Calculated properties

At the rev-vdW-DF2 level, Co3InSnS2 (R-3m) (-1.5% biaxial strain in the (11-20) plane) shows an atomic volume of 15.5 Å³ per atom.
At the PBE level, Mn4NiZn5 (#65) shows a magnetic moment of 1.07 μ_B/atom.
At the r²SCAN+D3(BJ) level, Sn5CdO6 (#6) (on the lattice of Sn5ZnO6) shows a N(E) within ~0.4 eV of E_F of 0.081 states/eV per atom.
According to PBE, ordered Zr0.25Ti0.75O2 (#21) (+1.5% uniaxial strain along [010], other dimensions held) has an average nearest-neighbor distance of 1.961 Å, a d_min(Ti–first shell) of 1.931 Å and a distance from titanium to the furthest atom in its first coordination sphere of 2.105 Å.
At the PET-OMat-S+D3(BJ) (machine-learned potential) level, HfMoO5 (#6) (+0.75% biaxial strain in the (001) plane) shows an energy difference ΔE with respect to the unstrained lattice of 1.220 meV atom⁻¹ and an avg. in-plane stress (+ = tension) of 1.900 GPa.
According to MACE-MPA-0 (machine-learned potential), Rb3NbO8 (I-42m) (-1.5% biaxial strain in the (100) plane, other dimensions held) has an energy difference ΔE with respect to the unstrained lattice of 2.295 meV atom⁻¹ and an avg. in-plane stress (+ = tension) of -1.429 GPa.
At the PBE level, LiGaSe2 (Ibam) shows an atomic volume of 26.3 Å³ per atom. In experiments on LiGaSe2 (Pna21), the volume is 22.98 Å³/atom (diffraction).
At the r2SCAN level, ordered Mg0.5Zn0.5WO4 (#3) shows a reciprocal of the direction-averaged inverse hole effective mass of 2.319 m₀.
According to PBEsol, YInAl2O6 (#155) has an E_f of -2.87 eV/atom.
At the PBE+D3(BJ) level, zinc-blende InP (#216) shows an E_f of -0.23 eV/atom. Experimentally, InP (F-43m) has a formation enthalpy of -88.7 kJ/mol, or -0.46 eV/atom (298 K).
According to r2SCAN, YIr5 (#191) (remark: without LO-TO splitting) has a maximum zone-center phonon frequency (no LO-TO splitting) of 214 1/cm.
According to rigid-ion Morse (force field), ordered Ba0.5Sr0.5TiO3 (#107) (+4.5% uniaxial strain along [100], other dimensions held) (remark: doubtful) has an energy difference ΔE with respect to the unstrained lattice of 22.23 meV atom⁻¹ and a uniaxial stress (tension positive) of 12.08 GPa.